Simulation summary

La4Co2SiGe3 (space group Cm) | PET-OMat-S (machine-learned potential) | bulk modulus 70 GPa
MgPd₂Ag₆ (space group C2/m) | EAM (force field) | bulk modulus 101 GPa
K₂Cd₂STeSe (space group Cm) | PBEsol | bulk modulus 20 GPa
Y₄Rh₂Au (space group R3̄m) | PBEsol | bulk modulus 90 GPa
B1 PbS | HSE06 | bulk modulus 57 GPa; vs expt.: bulk modulus = 51 GPa (alpha, rock salt (B1), angle-dispersive powder XRD in DAC)
Ba₃LiZn₂Cd₃Ga₆ (space group C2) | PET-OMAD-S (machine-learned potential) | bulk modulus 42 GPa
RbLi₂AcBiSb (space group C2/m) | HSE06 | bulk modulus 24 GPa
Al₂SSe₂ (space group Imm2) | PET-OMAD-S+D3(BJ) (machine-learned potential) | bulk modulus 39 GPa
ZrNb3Ru (space group R3m) | PET-OMAD-S (machine-learned potential) | bulk modulus 167 GPa
TiNb2Mn3 (space group P4/mmm) | PBEsol | bulk modulus 222 GPa
Sc4TaN5 (space group Immm) | MACE-MPA-0 (machine-learned potential) | bulk modulus 234 GPa
TiNiAl₃ (space group Cmcm) | MACE-MPA-0 (machine-learned potential) (remark: doubtful: it relaxed to a cell whose proportions differ from the given one's by over 8%) | bulk modulus 123 GPa